Within r2SCAN, rhombohedral KCaBr₃ (potassium calcium bromide) in R-3, #148 is found to have a lattice constant a of 7.625 Å and a lattice constant c of 21.60 Å.
The neutral point defect Hᵢ in monoclinic Fr₂Te₂Zn in C2/c, #15 (30-atom cell) was studied in PBEsol+SOC (remark: doubtful: differences from other cells or methods may come from unequal k-meshes, smearings or other settings), where its largest spin moment on one atom equals 0.233 μB.
Within LDA, As substituting for Te (site 5 of 6) in a sheet of Bi2SbGaTe6 (1 in 12) is found to have a calculated gap between filled and empty levels of 0.000 eV.
Ir2Rh9Co in P4/mmm was studied in r2SCAN (remark: not the ground state), where its lattice constant a equals 3.799 Å and its lattice constant c equals 11.34 Å.
Within PBEsol, a (100)-oriented tetragonal CuIrRu surface in P4/nmm, #129 (10.7 Å film) is found to have a work function of 4.69 eV.
Within PBEsol, tetragonal Al₂Ru₃Ta in P4/mmm, #123 is found to have a density of states within about 0.4 eV of the Fermi level of 0.429 states/eV per atom.
Within PBEsol, monoclinic La₆PSb₅ in C2/m, #12 is found to have a bulk modulus of 60 GPa.
a (110)-oriented L21 AlHfNi₂ surface (8.5 Å film) was studied in HSE12s+SOC, where its density of states within about 0.2 eV of the Fermi level equals 0.421 states/eV per atom.
Cd substituting for As (site 2 of 2) in orpiment (As2S3) in P21/c (1 in 16) was studied in HSE06+D3(BJ) (remark: doubtful: it includes the strain energy of another functional's geometry), where its substitution energy equals 0.72 eV.
Ge substituting for C in Ti4InSiC2 in P-6m2 (1 in 8) was studied in PBEsol, where its substitution energy equals 3.64 eV.
Within PBEsol, trigonal O₆PbRuTe in P312, #149 is found to have a shear modulus (Hill average) of 44.41 GPa, a Young's modulus (Hill average) of 116.1 GPa, an elastic constant C11 of 220.5 GPa, an elastic constant C12 of 114.8 GPa, an elastic constant C13 of 59.88 GPa and an elastic constant C33 of 98.70 GPa.
a (010)-oriented monoclinic O₆SnTa₂ surface in C2/m, #12 (7.7 Å film) was studied in BEEF-vdW, where its electron affinity equals 3.28 eV.
The point defect Sc_Zr in tetragonal CuHf₄Zr in P4/mmm, #123 (1 in 4) was studied in AM05, where its density of states within about 0.4 eV of the Fermi level equals 1.064 states/eV per atom.
Experiment gives undoped Cu2CdSiS4 (Pmn21) a band gap of 2.52 eV (powder, UV/Vis/NIR diffuse reflectance). Zn substituting for Cu in Cu2CdSiS4 in Pmn21 (1 in 8) was studied in AK13, where its calculated widest gap near the Fermi level equals 1.787 eV and its calculated gap between filled and empty levels equals 0.000 eV.
The point defect Si_As in trigonal AsBi₂Hf₄Sb in P-3m1, #164 (1 in 4) was studied in r2SCAN, where its lattice constant a equals 4.020 Å, its lattice constant c equals 13.50 Å, its mean distance from the doped site to its 6 nearest neighbours equals 2.601 Å and its change in volume per atom equals -0.070 %.
The point defect Al_Zn in tetragonal CuPd₉Zn₂ in P4/mmm, #123 (1 in 8) was studied in r²SCAN-L (remark: doubtful: it includes the strain energy of another functional's geometry), where its substitution energy equals -1.03 eV.
The point defect Ru_Ir in tetragonal IrMgZn₂ in I4/mmm, #139 (1 in 9) was studied in PBEsol, where its substitution energy equals 0.82 eV.
A (0001) thin film of AlCuMg₂ (about 13 Å thick (on the ordered crystal's own axes), with Ca for the outermost Mg) was studied in r2SCAN, where its density of states within about 0.2 eV of the Fermi level equals 0.492 states/eV per atom.
rhombohedral Ga₃Pt₃Sc in R-3, #148 was studied in HISS, where its density of states within about 0.4 eV of the Fermi level equals 0.211 states/eV per atom.
a (100)-oriented tetragonal AsCdCs surface in P4/nmm, #129 (9.2 Å film) was studied in r²SCAN+rVV10, where its electron affinity equals 2.23 eV.
The point defect In_Sn in monoclinic Ge₄Sn in C2/m, #12 (1 in 6) was studied in r2SCAN, where its density of states within about 0.4 eV of the Fermi level equals 0.098 states/eV per atom.
Within HSE06, the neutral point defect V_Se (site 2 of 8) in monoclinic Mo₂NbSe₈W in Cm, #8 (24-atom cell, from the pure elements) (remark: doubtful: it includes the strain energy of another functional's geometry) is found to have a formation energy of 3.30 eV.
As measured, MgGeN2 (Pna21) has a band gap of 4.28 eV (film, optical transmittance). The (110) surface of MgGeN2 in I-42d (6.6 Å film) was studied in rMS-RPBEl, where its calculated smallest direct gap equals 2.197 eV.
triclinic AlInIr₂O₈ in P-1, #2 was studied in MACE-MPA-0 (machine-learned potential), where its volume equals 11.2 Å³/atom.
Within r²SCAN+D3(BJ)-ATM, vanadium substituting for Nb (site 1 of 2) in tetragonal MoNb₅Sn₂ in P-4m2, #115 (10% V) is found to have a density of states within about 0.4 eV of the Fermi level of 0.952 states/eV per atom.
tetragonal TaAs₂ (tantalum diarsenide) in I4/mmm, #139 was studied in PET-OMat-S (machine-learned potential), where its bulk modulus equals 125 GPa.
Measurements on PdSeO3 (P21/m) find an optical gap of 2.71 eV (nanostructure, 2 layers, UV-vis absorption). A 2D slab of monoclinic PdSeO₃ (palladium selenite) in C2/m, #12 (1 layer) was studied in HISS, where its calculated band gap equals 2.99 eV.
Within WC, a (0001)-oriented hexagonal InPt₃ surface in P6₃/mmc, #194 (11.5 Å film) (remark: doubtful: it includes the strain energy of another functional's geometry) is found to have a surface energy of 1.61 J/m2.
Within r2SCAN, the point defect Ta_Sc in orthorhombic NiScTi in Pnma, #62 (1 in 8) is found to have a density of states within about 0.4 eV of the Fermi level of 0.725 states/eV per atom.
Within vdW-DF-C09, a (11-20)-oriented rhombohedral AgAu₂GaSc₄ surface in R-3m, #166 (11.9 Å film) is found to have a density of states within about 0.2 eV of the Fermi level of 0.881 states/eV per atom.
Within r²SCAN+rVV10, orthorhombic AgAlF₅Tl in Imm2, #44 (remark: doubtful: the cell and its end members may not have kept one structure) is found to have an energy of mixing from Tl2AlF5 and Ag2AlF5 in the I4mm structure of 24.36 meV/atom.
Within rev-vdW-DF2, the (101) surface of NbIr4Al5 in P4/mmm (8.7 Å film) is found to have a density of states within about 0.2 eV of the Fermi level of 0.420 states/eV per atom.